Calculated properties

compound; space group; system; theory; remark; calculated Eg [eV]; measured
NaYTe4O10; P42/nbc; on the r2SCAN structure; G₀W₀@r²SCAN, plus r²SCAN's shift by spin-orbit coupling; -; 5.30; -
SrGa2S4; Fddd; -; HSE06; -; 4.00; band gap = 3.93 eV (orthorhombic layered, powder, UV-vis-NIR diffuse reflectance)
Ba2Cu3O4Cl2; I4/mmm; -; PBE+D3; -; 0.00; -
Cs2CrO4; Pnma; -; PBE0; -; 5.57; -
chalcopyrite CdGeP2; -; -; PBE; -; 0.62; band gap = 1.8 eV (0 K)
niter (KNO3); -; -; HSE06+D3; -; 5.10; -
RbAuI3; C2/m; on the r2SCAN+rVV10 structure; r²SCAN with spin-orbit coupling; -; 0.51; band gap = 1.11 eV (distorted double perovskite, monoclinic, powder absorption spectroscopy)
K3Nb2AsSe11; Cc; -; B3LYP; it relaxed far from the starting structure; 2.45; -
orthorhombic CaH2; -; -; rev-vdW-DF2; -; 3.06; -
xenotime YPO4; I41/amd; on the r2SCAN structure; LC-ωPBE; -; 13.74; optical gap = 8.55 eV (powder, 7 K, exciton peak in VUV luminescence excitation spectrum)
α-BaZn2As2; Pnma; on the r2SCAN structure; QSGW; -; 1.15; BaZn2As2 (tetragonal ThCr2Si2-type (beta), I4/mmm): band gap = 0.23 eV (ceramic, four-probe dc conductivity)
Cs2SnP2Se6; P21/c; -; BLYP; -; 1.70; band gap = 2.06 eV (monoclinic)
AlI3; P21/c; -; HSEsol; -; 4.13; -
Ba3Er2P4S16; Pbcn; on the r2SCAN structure; G₀W₀@r²SCAN; 4f levels left out; 4.15; -
Ca(OH)2; P-3m1; -; LDA; -; 4.35; -
Mg2Si; Fm-3m; on the r2SCAN structure; r²SCAN0; -; 1.30; band gap = 0.8 eV (approximate value)
Ba2CuTeO6; C2/m; -; r²SCAN+D3; -; 1.09; -
Nd2Te3; Pnma; on the r2SCAN+rVV10 structure; PBEsol-1/2; 4f levels left out; 0.94; Nd2Te3 (phase not stated): band gap = 0.8 eV
orthorhombic SrHfO3; Pnma; -; r²SCAN+D3; -; 4.79; SrHfO3 (Pnma): band gap = 6.1 eV (film, spectroscopic ellipsometry)
BSb; F-43m; on the r2SCAN structure; QSGW; -; 1.42; -
B4C; Cm; -; PBEsol; -; 2.82; B4C (rhombohedral, R-3m): band gap = 2.1 eV (298 K, listed as direct)
chalcopyrite MgSiP2; I-42d; on the r2SCAN structure; B3LYP; -; 2.64; band gap = 2.34 eV (chalcopyrite, UV-vis-NIR transmittance)
CdCl2; R-3m; on the r2SCAN+rVV10 structure; QSGW; -; 6.91; band gap = 6.4 eV (single crystal, near-normal-incidence reflectance)
M'-YTaO4; P2/c; on the r2SCAN structure; HISS; -; 6.53; optical gap = 5.1 eV (at an unstated temperature, from absorption and luminescence, on a powder)